First-principles data

Q: What does DFT-LDA give for Li2N2S3O3 [No. 5] (-1% uniaxial strain along [100])?
A: The longest center-to-vertex distance in the Li coordination polyhedron is 2.234 Å and the mean lateral strain ε_lat is 0.234 %.

Q: What does revPBE give for CsNaF2 [R-3m]?
A: The G_Hill is 12.70 GPa, the Hill-averaged Young's modulus is 33.02 GPa, the elastic stiffness c11 is 42.67 GPa, the elastic stiffness c12 is 23.16 GPa and the elastic stiffness c13 is 16.69 GPa.

Q: What does DFT-LDA give for a sheet of SnPtS4 (+2% biaxial strain in its plane)?
A: The VBM depth below vacuum is 6.41 eV.

Q: What does MACE-MPA-0 (machine-learned potential) give for TaWCo6 [No. 187] (-1.2% biaxial strain in the (11-20) plane)?
A: The strain energy is 4.843 meV/atom and the mean in-plane stress σ_∥ (positive = tensile) is -5.444 GPa.

Task: estimate the DFT-LDA result for Ta4Ge3 [No. 12].
Answer: D(E) averaged from about 0.2 eV below to about 0.2 eV above E_F 0.624 states/eV per atom

Q: What does DFT (PBEsol) give for rock-salt SnSb [Fm-3m] (+2.4% biaxial strain in the (001) plane)?
A: The mean atomic volume is 29.4 Å3/atom.
In experiments on unstrained SnSb (Fm-3m), the volume is 28.79 Å³/atom (diffraction).

Q: What does GLLB-SC give for SnGe4Te5 [Cm] (+2.4% biaxial strain in the (001) plane) (remark: doubtful: the k-points may have missed a band edge, or a crossing of bands)?
A: The orientationally averaged effective hole mass (harmonic average) is 0.137 m_e.

Task: estimate the DFT (PBE) result for Li4NbO4 [No. 87].
Answer: lattice parameter a 7.705 Å, unit-cell edge length c 3.293 Å, mass density 3.136 g/cm³, mean distance to the closest neighbouring atom 1.945 Å, shortest O–neighbor distance in the first coordination shell 1.944 Å and longest center-to-vertex distance in the O coordination polyhedron 2.065 Å

Task: estimate the DFT (PBE) result for KLaZr2O6 [No. 44].
Answer: electron effective mass m* 1.07 m_e

Q: What does GFN1-xTB (tight binding) give for Si-II?
A: The mean atomic volume is 16.8 Å3/atom.
In experiments on Si (Fd-3m), the volume is 20.02 Å³/atom (298 K, diffraction).

Task: estimate the PET-OMat-S (machine-learned potential) result for Ti2CSi [R-3m] (remark: without LO-TO splitting).
Answer: highest phonon wavenumber at q = 0 (without LO–TO splitting) 630 cm-1

Q: What does DFT (PBE) give for LuScTa2O8 [No. 3] (-1.5% biaxial strain in the (001) plane)?
A: The strain energy is 4.814 meV/atom and the mean in-plane stress σ_∥ (positive = tensile) is -4.331 GPa.

Task: estimate the DFT (PBE) result for BaSrCdO3 [No. 44].
Answer: electron effective mass m* 0.40 m_e

Task: estimate the DFT (PBE) result for In2GaAl3N6 [No. 156] (at 5 GPa).
Answer: lattice parameter a 3.247 Å, unit-cell edge length c 16.01 Å, mass density 5.274 g/cm³, mean distance to the closest neighbouring atom 1.931 Å, shortest Ga–neighbor distance in the first coordination shell 1.927 Å and longest center-to-vertex distance in the Ga coordination polyhedron 1.978 Å

Task: estimate the WC result for Hf2BO [No. 166].
Answer: D(E) averaged from about 0.2 eV below to about 0.2 eV above E_F 0.306 states/eV per atom and average electron speed at the Fermi level 6.521 10⁵ m/s

Task: estimate the PET-OMAD-S (machine-learned potential) result for ordered Hg0.25Zn0.75Te [No. 156] (remark: without LO-TO splitting).
Answer: highest phonon wavenumber at q = 0 (without LO–TO splitting) 192 cm-1

Task: estimate the DFT (PBEsol) result for K2La2SiC3O12 [No. 6].
Answer: shortest C–neighbor distance in the first coordination shell 1.274 Å and longest center-to-vertex distance in the C coordination polyhedron 1.306 Å

Task: estimate the DFT-LDA result for B6N5P [No. 155].
Answer: calculated band-gap energy 1.66 eV

Q: What does PET-MAD-S 1.6 (machine-learned potential) give for CoNiSi4 [No. 123] (-2% biaxial strain in the (001) plane) (remark: without LO-TO splitting)?
A: The highest phonon wavenumber at q = 0 (without LO–TO splitting) is 412 cm-1.

Task: estimate the DFT-LDA result for GeSi2O6 [No. 21] (-2.25% biaxial strain in the (001) plane, other dimensions held).
Answer: strain energy 10.67 meV/atom and mean in-plane stress σ_∥ (positive = tensile) -5.540 GPa

Q: What does DFT (PBEsol) give for HfNbCrN3 [No. 156] (+2% uniaxial strain along [0001])?
A: The lattice parameter a is 3.076 Å, the unit-cell edge length c is 7.465 Å, the mass density is 9.921 g/cm³, the mean distance to the closest neighbouring atom is 2.142 Å, the shortest N–neighbor distance in the first coordination shell is 2.059 Å and the longest center-to-vertex distance in the N coordination polyhedron is 2.228 Å.

Task: estimate the DFT (PBE) result for LiLaPbP2 [No. 47].
Answer: D(E) averaged from about 0.2 eV below to about 0.2 eV above E_F 0.305 states/eV per atom

Task: estimate the PW91 result for TiSn3S8 [R-3m] (on the lattice of ZrSn3S8).
Answer: calculated band-gap energy 0.36 eV

Task: estimate the DFT (PBEsol) result for KH [Fm-3m].
Answer: mass density 1.514 g/cm³, mean distance to the closest neighbouring atom 2.802 Å, lattice parameter a 5.604 Å and ⟨d⟩ from the K site to its 6 NNs 2.802 Å
In the lab, it shows a density of 1.47 g/cm³ (B1) and a = 5.708 Å (fcc).